Calculated properties

a (110)-oriented Cs2SnBr2I4 surface in Imm2 (6.6 Å film) was studied in PBEsol, where its average nearest-neighbor distance equals 2.971 Å, its vertical distance between the film's topmost and bottommost nuclei equals 3.427 Å and its smallest interatomic separation equals 2.641 Å.
Within HSE06, a sheet of Sb2Te3 in R-3m (2 layers) is found to have an ionisation energy of 4.82 eV.
a (010)-oriented Ni3Sn3Bi surface in Cm (6.1 Å film) was studied in r2SCAN, where its average nearest-neighbor distance equals 2.556 Å, its vertical distance between the film's topmost and bottommost nuclei equals 4.522 Å and its smallest interatomic separation equals 2.489 Å.
IrNiCu2Al4 in Cmmm was studied in PBE, where its a-axis length equals 5.936 Å, its unit-cell parameter b equals 8.431 Å, its lattice parameter c equals 4.207 Å, its mass density equals 7.665 g/cm3, its average nearest-neighbor distance equals 2.561 Å and its average distance d_avg from Ir to the 14 nearest atoms equals 2.750 Å.
Within MACE-MPA-0 (machine-learned potential), WVO4 in Cmmm (remark: doubtful: it relaxed to a cell whose proportions differ from the given one's by over 8%) is found to have a lowest optical phonon frequency at Γ (imaginary shown as negative) of 134.4 1/cm.
A (001) film of titanium disilicide (TiSi2) (about 11 Å thick) was studied in RPBE, where its vacuum work function equals 3.59 eV.
a (111)-oriented alpha-tin surface in Fd-3m (11.3 Å film, hydrogen-capped) was studied in PBE, where its ionisation energy equals 4.51 eV.
a (010)-oriented ordered CdS0.25Se0.75 surface in Cm (6.4 Å film) was studied in revPBE+D3(BJ), where its computed minimum direct band gap equals 1.993 eV.
diamond cubic silicon was studied in SCAN, where its computed band-gap energy equals 0.85 eV. As measured, it has a band gap of 1.12 eV (adamantine, 300 K).
Within SevenNet-l3i5+D3(BJ) (machine-learned potential), Ca2TiMnO6 in P4/mmm is found to have a volume of 11.1 Å³ per atom.
Within PBEsol, the (100) facet of barium zinc oxysulfide (BaZnOS) in Cmcm (7.8 Å film) is found to have an ionisation energy of 4.55 eV.
Within HSE06@PBE, the (0001) surface of CaMg2Sb2 in P-3m1 (22.4 Å film) is found to have a computed minimum direct band gap of 2.348 eV.
A neutral Si vacancy (site 3 of 7) in VW4Ge3Si7 in Cm (30-atom cell, from the pure elements) was studied in PET-OMat-S (machine-learned potential), where its E_f equals 2.17 eV.
ordered Zr0.5Ti0.5Si in Pmc2_1 was studied in PBEsol, where its electronic DOS in a window of about ±0.2 eV centered on the Fermi energy equals 0.291 states/eV per atom.
a (110)-oriented rock-salt strontium sulfide surface in Fm-3m (8.6 Å film) was studied in PBE0@PBE, where its E_vac − E_CBM equals 1.44 eV.
Within PBE, the neutral Ge(Si) defect (next to 2 Ge, 2 Si and 8 Ti) in ordered TiSi0.75Ge0.25 in P2/m (32-atom cell) is found to have a mean radial displacement of the defect's first coordination shell (positive outward) of 0.031 Å and a largest displacement magnitude among host-lattice atoms of 0.092 Å.
Within r2SCAN, the neutral Vac(Te) defect (next to 3 Re) in MoRe3S4Te4 in R3m (24-atom cell) (remark: doubtful) is found to have an electronic DOS in a window of about ±0.4 eV centered on the Fermi energy of 0.305 states/eV per atom.
Within PBEsol, the neutral Vac(In) defect (site 2 of 2) in defect chalcopyrite zinc indium selenide (under -1% of biaxial strain in the (001) plane, 35-atom cell) is found to have a mean radial displacement of the defect's first coordination shell (positive outward) of -0.685 Å and a largest displacement magnitude among host-lattice atoms of 0.881 Å.
Within PBE, a (110)-oriented Nb4V2C3 surface in C2/m (6.0 Å film) is found to have an E_surf of 3.02 J/m2.
The S(N) defect (site 2 of 2) in β-silicon nitride in P6_3/m (1 in 16) was studied in rSCAN (remark: doubtful), where its cell spin magnetic moment equals 0.137 μB and its largest atomic spin magnetic moment equals 0.011 μB.
The Ag(Zn) defect (site 4 of 6) in ordered Mg0.25Zn0.75O in P3m1 (5.56% Ag) was studied in r2SCAN, where its a-axis length equals 3.262 Å, its lattice parameter c equals 20.84 Å, its avg. dopant–NN distance (4 neighbors) equals 2.230 Å and its relative variation of the volume per atom equals 1.196 %.
Lu2AlGaB8 in Amm2 was studied in SCAN (remark: doubtful), where its electronic DOS in a window of about ±0.4 eV centered on the Fermi energy equals 0.113 states/eV per atom.
The (001) surface of OsSbS in P21/c (8.7 Å film) was studied in PBEsol, where its vacuum work function equals 4.62 eV.
Within optB88-vdW, a sheet of AlB3P4 in C2/m (1 layer) is found to have an ionisation energy of 5.78 eV.
Within r2SCAN, wolframite indium tantalate in P2/c is found to have a formation energy per atom of -2.66 eV/atom.
The (0001) facet of potassium phosphide (K3P) in P6_3/mmc (9.7 Å film) was studied in LDA, where its E_surf equals 0.26 J/m2.
NaZnAs in P4/nmm (under +2.25% of biaxial strain in the (001) plane) was studied in PBEsol, where its a-axis length equals 4.217 Å and its lattice parameter c equals 6.945 Å. Experiment gives unstrained NaZnAs (C38, P4/nmm) a = 4.176, c = 7.088 Å.
Within MACE-MPA-0 (machine-learned potential), the neutral Cl(As) defect in Ca3AsCl3 in Pm-3m (28-atom cell, from the pure elements) is found to have an E_f of 0.25 eV.
The (11-20) surface of Ga2CO in P3m1 (9.9 Å film) was studied in PW91, where its computed band-gap energy equals 0.00 eV.
Hf4SiGe3O16 in P-43m was studied in MACE-MPA-0+D3(BJ) (machine-learned potential), where its volume equals 24.9 Å³ per atom.
Within r2SCAN, B20 nickel monosilicide is found to have a volume of 11.1 Å³ per atom. Experiment gives NiSi (Pnma) a volume of 12.10 Å³/atom (diffraction).
Within LDA, the (010) surface of Zn3SSeTe in Cm (8.2 Å film) is found to have an E_vac − E_CBM of 4.02 eV.